Simulation summary

* TiIn (Pm-3m, #221): MACE-MPA-0 (machine-learned potential) formation energy -0.02 eV/atom
* WHfS2Se2 (Pm, #6): r²SCAN+D3(BJ) mean distance from the Hf site to its 6 nearest neighbours 2.593 Å
* TiVGe4 (F222, #22), +1% uniaxial deformation along [010]: DFT-r2SCAN lattice constant a 4.921 Å, lattice constant b 8.592 Å, lattice constant c 8.647 Å, density 7.072 g/cm³, mean distance to the nearest neighbour 2.586 Å, shortest distance from V to its first shell of neighbours 2.593 Å
* AgCu2Br3 (I-4m2, #119): DFT-PBEsol volume 23.8 Å³/atom
* Cs2Sn4Cl5Br5 (Cm, #8), +1.2% uniaxial deformation along [100]: DFT-PBE longest distance from Cs to its first shell of neighbours 3.947 Å, mean transverse strain -0.184 %
* Ga2TeSe, two-dimensional (2D) nanosheet, ε = +2% along the shortest lattice translation, zero transverse strain: DFT-r2SCAN (remark: doubtful) electron affinity 4.39 eV
* SbI3, sheet: DFT (LDA) calculated band gap 2.08 eV
* WPF (P-6m2, #187): LAK (remark: doubtful: it includes the strain energy of another functional's geometry) formation energy -0.42 eV/atom
* Zr6SiGeO16 (C2, #5): rigid-ion Morse (force field) lowest optical phonon at the zone centre (negative if imaginary) 93.55 cm⁻¹
* lithium aluminum iodide (LiAlI4), two-dimensional (2D) nanosheet, lattice fixed to that of LiFeI4: DFT (LDA) mean distance to the nearest neighbour 2.719 Å, height between the outermost atoms 3.247 Å, mean distance from the Al site to its 6 nearest neighbours 2.743 Å
* NaBiS2 (R-3m), -0.5% biaxial strain in the (0001) plane: HSE06@PBE calculated smallest direct gap 2.264 eV [experimental value: NaBiS2 (alloy, Fm-3m): band gap 1.4 eV (nanostructure, optical absorption)]
* TaMoO4 (Cmmm, #65): revTPSS density of states within about 0.2 eV of the Fermi level 0.533 states/eV per atom
* Cs2PbGeI6 (Fm-3m, #225), (001) biaxial strain, ε∥ = +3%, ε⊥ = 0: DFT-PBEsol hole mass (harmonic mean over directions) 0.098 m_e, energy relative to the unstrained cell 11.54 meV/atom, mean in-plane stress, positive in tension 1.281 GPa
* MgLi2SiO4 (P-3m1): rigid-ion Morse (force field) volume 11.1 Å³/atom [experimental value: MgLi2SiO4 (P21/c): volume 10.51 Å³/atom (diffraction)]
* InGa3Al2N6 (Cm, #8), -1.5% isotropic strain within the (010) plane: DFT-PBEsol electron effective mass 0.21 m_e
* Tl14Fe2O9 (P3, #143): DFT-r2SCAN magnetic moment 0.39 μB/atom
* CoTaSe2Te2 (P-6m2, #187): HSE03 calculated band gap 0.00 eV
* rutile GeO2 (P42/mnm), +0.75% biaxial strain in the (001) plane: DFT-PBE volume 9.9 Å³/atom [experimental value: unstrained GeO2 (P42/mnm): volume 9.20 Å³/atom (diffraction)]
* defect chalcopyrite zinc gallium sulfide: DFT-PBE hole mass (harmonic mean over directions) 0.469 m_e
* enargite-type copper(I) tetrathiophosphate, [100]–[001] shear strain: +4.5%: PBE0 calculated band gap 2.89 eV
* rock-salt muriate of potash (Fm-3m, #225), pressure: 3 GPa: GLLB-SC calculated band gap 10.18 eV [experimental value: KCl (rock salt, Fm-3m) at ambient pressure: band gap 8.7 eV (mostly low-temperature values)]
* Li2AgAlN2 (Pmn2_1, #31): DFT-PBE calculated smallest direct gap 0.437 eV
* Ba2VNbO6 (P4/mmm, #123), -1.5% uniaxial deformation along [001]: MS2 density of states within about 0.2 eV of the Fermi level 0.238 states/eV per atom, spin polarisation near the Fermi level 84.22 %
* carbon (C) (Fd-3m, #227), -0.5% isotropic strain within the (001) plane: GW (G0W0@PBE) calculated smallest direct gap 7.366 eV [experimental value: unstrained C (diamond, Fd-3m): smallest direct gap 7.3 eV (Γ25'v to Γ15c)]